DFT results

tetragonal Ba₂ZrPbO₆ (#87), nitrogen on the oxygen site (4-fold site), 16.7% N substitution
functional: r2SCAN
computed widest gap near the Fermi level: 1.101 eV
computed gap between filled and empty levels: 0.000 eV

InAlN2 (P3m1), under +1.5% of biaxial strain in the (0001) plane (on the ordered crystal's own axes)
functional: HSE06
computed widest gap near the Fermi level: 1.991 eV
computed gap between filled and empty levels: 1.991 eV
lab value: Al0.5In0.5N (alloy, wurtzite, P63mc): optical gap = 2.56 eV (film, sputtered on sapphire, degenerate n-type 10^20-10^21 cm-3, Burstein-Moss shifted)

Al2PAs (P3m1)
functional: HSE06@PBE
computed widest gap near the Fermi level: 2.006 eV
computed gap between filled and empty levels: 2.006 eV

rhombohedral ordered Sc₀.₇₅In₀.₂₅N (#166), oxygen on the nitrogen site (next to 3 In and 3 Sc), 6.25% O substitution
functional: PBE
computed widest gap near the Fermi level: 0.691 eV
computed gap between filled and empty levels: 0.000 eV

zinc blende AlP
functional: revTPSS
computed widest gap near the Fermi level: 1.611 eV
computed gap between filled and empty levels: 1.611 eV
lab value: band gap = 2.45 eV (300 K)

rock salt CsBr
functional: PBE0
computed widest gap near the Fermi level: 6.247 eV
computed gap between filled and empty levels: 6.247 eV
lab value: CsBr (CsCl type, Pm-3m): band gap = 7.3 eV (mostly low-temperature values)

Cd2Zn2S3Se (Pmm2), neutral S vacancy (next to 2 Cd and 2 Zn), 32-atom cell
functional: HSE06@PBE
computed widest gap near the Fermi level: 2.420 eV
computed gap between filled and empty levels: 2.420 eV

rhombohedral NaLiTa₂O₆ (#146), neutral antisite lithium on the sodium sublattice, periodic cell with 40 atoms
functional: WC
computed widest gap near the Fermi level: 3.311 eV
computed gap between filled and empty levels: 3.311 eV

tetragonal Ba₃SnS₅ (#140)
functional: LDA
computed widest gap near the Fermi level: 1.428 eV
computed gap between filled and empty levels: 1.428 eV

hexagonal ordered InSe₀.₅S₀.₅ (#187)
functional: HSE06
computed widest gap near the Fermi level: 1.349 eV
computed gap between filled and empty levels: 1.349 eV

rhombohedral Cd₃ZnSeTe₃ (#160)
functional: PBEsol
computed widest gap near the Fermi level: 0.361 eV
computed gap between filled and empty levels: 0.361 eV

trigonal InGa₃TeSe₃ (#156), with -0.75% equibiaxial strain parallel to (0001) in the ordered crystal's frame
functional: r2SCAN+D3(BJ)-ATM
computed widest gap near the Fermi level: 1.009 eV
computed gap between filled and empty levels: 1.009 eV

2H β-GaSe
functional: PBE+D3(BJ)
computed widest gap near the Fermi level: 0.848 eV
computed gap between filled and empty levels: 0.848 eV
lab value: band gap = 2.0 eV

theta-Al₂O₃, neutral oxygen-site vacancy (site 3 of 3), periodic cell with 30 atoms
functional: PBE0@PBE
computed widest gap near the Fermi level: 5.137 eV
computed gap between filled and empty levels: 5.137 eV
lab value: undoped Al2O3 (θ, C2/m): band gap = 7.4 eV

Cs2Tl2Cl3F3 (R3m)
functional: HSEsol
computed widest gap near the Fermi level: 3.143 eV
computed gap between filled and empty levels: 3.143 eV

triclinic Mg₂CdZnO₄ (#1), neutral oxygen-site vacancy (site 6 of 8), periodic cell with 32 atoms
functional: PBE
computed widest gap near the Fermi level: 0.264 eV
computed gap between filled and empty levels: 0.264 eV

YScAlN3 (P3m1), neutral Al-on-Sc antisite, 24-atom cell
functional: LDA
computed widest gap near the Fermi level: 0.374 eV
computed gap between filled and empty levels: 0.374 eV

H₂Al₂SO₃, neutral sulfur-site vacancy in a sheet, periodic cell with 32 atoms
functional: vdW-DF-C09
computed widest gap near the Fermi level: 3.376 eV
computed gap between filled and empty levels: 3.376 eV

rhombohedral Ga₂Al₂P₃As (#160), neutral antisite aluminum on the gallium sublattice (next to 4 P), periodic cell with 32 atoms
functional: PBE
computed widest gap near the Fermi level: 1.411 eV
computed gap between filled and empty levels: 1.411 eV

monoclinic AlIn₂GaP₄ (#6), silicon on the phosphorus site (site 2 of 4), 12.5% Si substitution
functional: LDA
computed widest gap near the Fermi level: 0.694 eV
computed gap between filled and empty levels: 0.000 eV
lab value: undoped Al0.25Ga0.25In0.5P (alloy, F-43m): band gap = 2.25 eV (disordered alloy, at direct-indirect crossover composition)

monoclinic CdInAlO₄ (#8), with -1.6% equibiaxial strain parallel to (112̄0) in the ordered crystal's frame
functional: LDA
computed widest gap near the Fermi level: 1.075 eV
computed gap between filled and empty levels: 1.075 eV

trigonal Ga₄Al₂P₃As₃ (#156)
functional: r2SCAN
computed widest gap near the Fermi level: 1.242 eV
computed gap between filled and empty levels: 1.242 eV

monoclinic WMo₃S₄Se₄ (#8), neutral sulfur-site vacancy (site 3 of 4), periodic cell with 24 atoms
functional: HSE06@PBE
computed widest gap near the Fermi level: 0.783 eV
computed gap between filled and empty levels: 0.783 eV

rhombohedral Sc₂PbSnO₆ (#146)
functional: r2SCAN
computed widest gap near the Fermi level: 2.735 eV
computed gap between filled and empty levels: 2.735 eV

cristobalite-type BAsO₄ (#82)
functional: PBE0@PBE
computed widest gap near the Fermi level: 7.557 eV
computed gap between filled and empty levels: 7.557 eV

orthorhombic ordered Si₀.₅Ge₀.₂₅Sn₀.₂₅ (#25)
functional: r2SCAN+rVV10
computed widest gap near the Fermi level: 0.261 eV
computed gap between filled and empty levels: 0.261 eV

GaAl2PAs2 (P3m1), neutral As vacancy (next to 4 Al), 24-atom cell
functional: r2SCAN
remark: doubtful: the moment doesn't fit the electron count, so bands are partly filled on this k-mesh
computed widest gap near the Fermi level: 0.225 eV
computed gap between filled and empty levels: 0.000 eV

WMoSSe3 (P3m1)
functional: rVV10
computed widest gap near the Fermi level: 0.666 eV
computed gap between filled and empty levels: 0.666 eV

cubic ordered PbTe₀.₂₅Se₀.₇₅ (#221)
functional: HSE06
computed widest gap near the Fermi level: 0.553 eV
computed gap between filled and empty levels: 0.553 eV

rhombohedral Sb₃AsSe₃ (#160), neutral antisite selenium on the antimony sublattice, periodic cell with 28 atoms
functional: PBEsol
computed widest gap near the Fermi level: 0.663 eV
computed gap between filled and empty levels: 0.000 eV

InGaSe2 (P-3m1), Zn substituting for Ga, under -1.2% of biaxial strain in the (0001) plane, 1 in 8
functional: PBE+D4
remark: doubtful: the moment doesn't fit the electron count, so bands are partly filled on this k-mesh
computed widest gap near the Fermi level: 0.448 eV
computed gap between filled and empty levels: 0.000 eV

GaAl3P4 (Cc), C substituting for P (site 2 of 4), 12.5% C
functional: r2SCAN+D3(BJ)
computed widest gap near the Fermi level: 1.648 eV
computed gap between filled and empty levels: 0.000 eV